With GGA-PBEsol, we obtain for BaSn2 (P-3m1, No. 164) a C44 of 29.64 GPa, a polycrystalline Poisson's ratio ν (Hill average) of 0.277, a v_L (polycrystal) of 3.221 km/s, a transverse sound velocity v_t of the polycrystalline aggregate of 1.790 km/s and a θ_D from the mean sound velocity of 182.1 K.

With PET-OMat-S (machine-learned potential), we obtain for w-boron nitride a C44 of 319.6 GPa, a polycrystalline Poisson's ratio ν (Hill average) of 0.113, a theoretical Vickers hardness (H_v, empirical model) of 56.72 GPa, a v_L (polycrystal) of 15.79 km/s, a transverse sound velocity v_t of the polycrystalline aggregate of 10.43 km/s and a θ_D from the mean sound velocity of 1874 K. When it is measured, the Knoop hardness is 3400 kgf/mm² (wurtzite), the longitudinal speed of sound is 16000 m/s, or 16 km/s (wurtzite, orientational average, inelastic X-ray scattering), the transverse speed of sound is 11450 m/s (wurtzite, orientational average, inelastic X-ray scattering) and the Debye temperature is 1460 K (w-BN (wurtzite)). When BN (cubic, F-43m) is measured, the Poisson's ratio is 0.15.

Calculations on Al3P2As (P3m1) with GFN1-xTB (tight binding) yield a C44 of 29.73 GPa.

With Stillinger-Weber (force field), we obtain for ordered Cd0.5Zn0.5S (P-4m2, No. 115) (fixed CdZnSe2 cell) a C44 of 41.37 GPa, a polycrystalline Poisson's ratio ν (Hill average) of 0.219, a v_L (polycrystal) of 5.019 km/s, a transverse sound velocity v_t of the polycrystalline aggregate of 3.010 km/s and a θ_D from the mean sound velocity of 338.5 K.

With PET-OMat-S (machine-learned potential), we obtain for LaRu3Sn2 (P6/mmm, No. 191) a C44 of 70.90 GPa, a polycrystalline Poisson's ratio ν (Hill average) of 0.319, a v_L (polycrystal) of 4.712 km/s, a transverse sound velocity v_t of the polycrystalline aggregate of 2.428 km/s and a θ_D from the mean sound velocity of 296.7 K.

With PET-OMat-S (machine-learned potential), we obtain for Ga2AlBAs4 (R3m, No. 160) a C44 of 38.68 GPa.

Calculations on Ni2Cu3Al2 (R3m, No. 160) with PET-OMat-S (machine-learned potential) yield a C44 of 53.65 GPa, a polycrystalline Poisson's ratio ν (Hill average) of 0.334, a v_L (polycrystal) of 5.379 km/s, a transverse sound velocity v_t of the polycrystalline aggregate of 2.686 km/s and a θ_D from the mean sound velocity of 388.0 K.

Calculations on VAlO3 (R32) with MACE-MPA-0 (machine-learned potential) yield a C44 of 80.38 GPa.

Calculations on elemental ruthenium (Fm-3m, No. 225) with GGA-PBEsol yield a C44 of 275.2 GPa, a polycrystalline Poisson's ratio ν (Hill average) of 0.247, a v_L (polycrystal) of 7.028 km/s, a transverse sound velocity v_t of the polycrystalline aggregate of 4.072 km/s and a θ_D from the mean sound velocity of 566.8 K. Experiment gives Ru (A3, P63/mmc) a Debye temperature of 580 K. Experiment gives Ru (hcp, P63/mmc) a Poisson's ratio of 0.25 (298 K, annealed), a longitudinal speed of sound of 6530 m/s (293 K) and a transverse speed of sound of 3740 m/s.

With PET-OMAD-S+D3(BJ) (machine-learned potential), we obtain for InGa3Se2S2 (P3m1, No. 156) a C44 of 12.75 GPa and a polycrystalline Poisson's ratio ν (Hill average) of 0.264.

Calculations on PtCo3GeS2 (R-3m) with MACE-MPA-0 (machine-learned potential) yield a C44 of 59.00 GPa.

With GGA-PBEsol, we obtain for NbIr3 (Pm-3m) a C44 of 270.1 GPa, a direction-averaged Drude plasma frequency of 5.523 eV, a bulk resistivity × MFP, directional mean of 12.26 10⁻¹⁶ Ω m², a polycrystalline Poisson's ratio ν (Hill average) of 0.238, a v_L (polycrystal) of 5.825 km/s and a transverse sound velocity v_t of the polycrystalline aggregate of 3.417 km/s.

With MACE-MPA-0 (machine-learned potential), we obtain for ZrTaCSi (P4/mmm) a C44 of 63.85 GPa, a polycrystalline Poisson's ratio ν (Hill average) of 0.257, a v_L (polycrystal) of 5.950 km/s, a transverse sound velocity v_t of the polycrystalline aggregate of 3.405 km/s and a θ_D from the mean sound velocity of 455.6 K.

Calculations on Au2InSb (P4/mmm, No. 123) with PET-OMat-S (machine-learned potential) (remark: doubtful: it relaxed to a cell whose proportions differ from the given one's by over 8%) yield a C44 of 5.31 GPa, a polycrystalline Poisson's ratio ν (Hill average) of 0.448, a v_L (polycrystal) of 2.596 km/s, a transverse sound velocity v_t of the polycrystalline aggregate of 0.799 km/s and a θ_D from the mean sound velocity of 96.66 K.

Calculations on rocksalt zirconium(III) nitride (Fm-3m, No. 225) with AM05 yield a C44 of 119.7 GPa, a polycrystalline Poisson's ratio ν (Hill average) of 0.256, a v_L (polycrystal) of 8.037 km/s, a transverse sound velocity v_t of the polycrystalline aggregate of 4.605 km/s and a θ_D from the mean sound velocity of 669.6 K. Experimentally, it has a C44 of 138 GPa (295 K, neutron scattering), a Poisson's ratio of 0.25 and a Debye temperature of 515 K (calorimetric).

With MACE-MPA-0 (machine-learned potential), we obtain for CdMn3Te4 (P-3m1, No. 164) a C44 of 14.48 GPa.